Zr$_{14}$NbAg$_{2}$Hg$_{2}$Sn in P4$_{2}$/m, no. 84, (201) slab
functional: r2SCAN+rVV10
surface formation energy: 2.1 J/m2

ordered Ge$_{0.5}$Si$_{0.5}$ in Pnma, no. 62, (111) slab
functional: r2SCAN+rVV10
surface formation energy: 1.4 J/m2

TiMoC$_{2}$ in P6$_{3}$/mmc, no. 194, (10-11) slab
functional: r2SCAN
surface formation energy: 3.0 J/m2

HfIrZn in Cmcm, no. 63, (011) slab
functional: r2SCAN
work function φ: 3.9 eV

Ba6Ge5N2 in Pmmn
functional: r2SCAN
formation energy: -0.7 eV atom⁻¹

V2W in P-3m1
functional: r2SCAN
theoretical density: 11.18 g/cm3
energy above the convex hull of competing phases: -1 meV atom⁻¹
cohesive energy of the solid: 5.82 eV atom⁻¹
D(E$_{F}$): 1.12 per eV per atom

Ta2SiO7 in C2/c
functional: derived from the study of a defect (r2SCAN, against HSE06's band edges), and from the study of self-trapping (r2SCAN, with the carrier's self-interaction removed)
energy cost of replacing a hole with a proton: -1.83 eV

Pt2GaGe3 in Pn-3m, (211) surface
functional: r2SCAN
work function φ: 4.7 eV

ordered Sn$_{0.125}$Ge$_{0.75}$Si$_{0.125}$ in I-42m, no. 121
functional: r2SCAN+rVV10
magnetic moment per atom: 0.0 μB per atom

RhPt$_{5}$Cu$_{2}$Al$_{2}$ in Amm2, no. 38
functional: r2SCAN
magnetic moment per atom: 0.0 μB per atom

Sc$_{6}$Ni$_{15}$Si$_{7}$ in R3m, no. 160, $\mathrm{He_{i}}$
functional: r2SCAN
binding energy for single-He insertion: -1.16 eV
volume occupied by a single inserted He atom: 2.6 Å3
net spin moment change of the simulation cell after inserting one helium atom: -0.58 μB

monoclinic GaAlO3 in C2/m
functional: r2SCAN+rVV10
rigidity modulus: 95 GPa
Young modulus: 246 GPa

Dy6HgSi2 in Immm
functional: r2SCAN+rVV10
formation energy: -0.6 eV atom⁻¹

Dy$_{16}$O$_{23}$(O$_{2}$) in P1, no. 1
functional: r2SCAN
E$_{ST}$ (electron): 2.89 eV
electron polaron level below the CBM: 4.50 eV

K3Ta2As4O12Cl in P-3
functional: r2SCAN
magnetic moment per atom: 0.0 μB per atom

La$_{3}$Bi$_{5}$O$_{12}$ in P-1, no. 2
functional: r2SCAN+U
theoretical density: 7.68 g/cm3
energy above the convex hull of competing phases: 29 meV atom⁻¹

CuCrO4 in P-1
functional: r2SCAN+U+rVV10
cell volume per atom: 12 A^3/atom

Pd$_{3}$Se in Cmcm, no. 63
functional: r2SCAN
cell volume per atom: 17 A^3/atom

Lu$_{2}$ZrWRu$_{4}$ in R-3m, no. 166
functional: r2SCAN
formation energy: -0.4 eV atom⁻¹

CoSi$_{3}$P$_{4}$ in I-42m, no. 121
functional: r2SCAN
theoretical density: 3.20 g/cm3
energy above the convex hull of competing phases: 120 meV atom⁻¹
cohesive energy of the solid: 4.23 eV atom⁻¹
D(E$_{F}$): 0.26 per eV per atom

low-temperature phase MnBi in P63/mmc, (11-20) surface
functional: r2SCAN+rVV10
surface formation energy: 0.9 J/m2

BaY$_{4}$Ga$_{5}$ in Cmcm, no. 63, element: Y
functional: r2SCAN
average Y 3d5/2 screening shift: 0.12 eV

Ca$_{2}$Pd in P-62m, no. 189
functional: r2SCAN
theoretical density: 3.84 g/cm3
energy above the convex hull of competing phases: 37 meV atom⁻¹
cohesive energy of the solid: 3.26 eV atom⁻¹
D(E$_{F}$): 0.52 per eV per atom

rhombohedral bismuth iron oxide in R3c, no. 161
functional: r2SCAN
bulk modulus B: 109 GPa
observed: bulk modulus = 100 GPa (powder, synchrotron XRD in a diamond anvil cell at room temperature)